Task: estimate the HISS result for Zr5Hg (P4/mmm).
Answer: density of states within about 0.2 eV of the Fermi energy 0.948 states/eV per atom

Q: What does PBE0 give for ordered Mg0.5Zn0.5Se0.75Te0.25 (C2) (lattice fixed to that of Cd2Zn2Se3Te)?
A: The calculated band gap is 3.21 eV.

Task: estimate the MACE-MPA-0 (machine-learned potential) result for MnAu2 (I4/mmm).
Answer: volume 17.3 Å3/atom

Q: What does CAM-B3LYP give for LiNi2IO6 (R3)?
A: The bulk modulus B is 110 GPa.

Task: estimate the HSE result for CsRbS (P42/mmc).
Answer: ΔE_f -1.07 eV atom⁻¹

Q: What does HSE give for YCuAl2 (Cmcm) (remark: doubtful: it includes the strain energy of another functional's geometry)?
A: The ΔE_f is -0.49 eV atom⁻¹.

Q: What does r2SCAN+D3(BJ) give for InTe (R3m) (biaxially strained by -4.5% in the (0001) plane)?
A: The strain-induced change in total energy is 33.95 meV/atom and the average in-plane stress (tensile positive) is -3.580 GPa.

Task: estimate the GGA-PBEsol result for Ba3OS2 (P-3m1) (under uniaxial strain of +2.4% in the [1-100] direction, other dimensions fixed).
Answer: strain-induced change in total energy 3.478 meV/atom and longitudinal stress in uniaxial tension (+) or compression (−) 1.622 GPa

Task: estimate the DFT-LDA result for BiGaF6 (R-3).
Answer: m_e* 0.73 m_0

Task: estimate the revTPSS result for Mo4IrRh3 (I4/mmm) (remark: doubtful: it includes the strain energy of another functional's geometry).
Answer: mixing enthalpy with respect to P4/mmm MoIr and P4/mmm MoRh -3.362 meV/atom

Q: What does PET-OMAD-S (machine-learned potential) give for WSn2 (I4/mcm)?
A: The bulk modulus B is 131 GPa.

Q: What does r²SCAN give for CaPdAlSi2 (I-4m2) (biaxially strained by +1.2% in the (100) plane)?
A: The wavenumber of the lowest-lying optical phonon at the Brillouin zone centre (negative if imaginary) is 85.67 cm-1.

As measured, VMo2S4 (C2/m) has a volume of 16.03 Å³/atom (diffraction).
Task: estimate the r²SCAN result for VMo2S4 (C2/m) (remark: not the ground state).
Answer: volume 16.5 Å3/atom

Q: What does r2SCAN+D3(BJ) give for SrHfAs2O8 (P-3m1) (remark: without LO-TO splitting)?
A: The highest-frequency Γ mode without LO–TO splitting is 1013 cm-1.

Q: What does r²SCAN give for InGa2Al3As6 (P3m1) (lattice fixed to that of InGa2Al3P6)?
A: The wavenumber of the lowest-lying optical phonon at the Brillouin zone centre (negative if imaginary) is 29.72 cm-1.

Task: estimate the PBEsol+SOC result for RhAuAg4 (Pmmm).
Answer: total magnetic moment per atom 0.05 μ_B/atom

Task: estimate the r2SCAN+D4 result for LaTeO3F (P-1).
Answer: average high-frequency dielectric constant 3.071 and directionally averaged long-wavelength refractive index 1.752

Task: estimate the PET-OMAD-S (machine-learned potential) result for BaGaSb (P3m1).
Answer: bulk modulus B 36 GPa

Q: What does r²SCAN give for V2CoSi2 (Immm)?
A: The density of states within about 0.2 eV of the Fermi energy is 0.743 states/eV per atom.

Q: What does SevenNet-0 (machine-learned potential) give for Ge6SSe3Te2 (Pmm2) (remark: without LO-TO splitting)?
A: The highest-frequency Γ mode without LO–TO splitting is 231 cm-1.

Task: estimate the r²SCAN result for ordered Mg2.5Cd0.5Pt2Au (I4/mmm) (under 10 GPa).
Answer: density of states within about 0.4 eV of the Fermi energy 0.221 states/eV per atom

Q: What does HSE give for Sc2Ru3Al (Cmmm) (remark: without LO-TO splitting)?
A: The highest-frequency Γ mode without LO–TO splitting is 315 cm-1.

Task: estimate the GGA-PBEsol result for AlBNP (Pmm2).
Answer: volume 11.1 Å3/atom

Task: estimate the HISS result for CdThF6 (Fm-3m) (lattice fixed to that of CaThF6) (remark: without LO-TO splitting).
Answer: highest-frequency Γ mode without LO–TO splitting 575 cm-1